SevenNet-l3i5 (machine-learned potential) run on PdS₂ (I4₁/amd) finished: formation energy = 0.02 eV/atom; vs experiment: PdS2 (Pbca): formation enthalpy = -78.21 kJ/mol (298 K, experimental value quoted from the compilation of Kubaschewski et al.)
PET-MAD-S 1.6 (machine-learned potential) run on NbMoN₂ (P3̄m1), (0001) biaxial strain, ε = -2% finished: energy relative to the unstrained cell = 13.97 meV/atom, mean in-plane stress, positive in tension = -11.29 GPa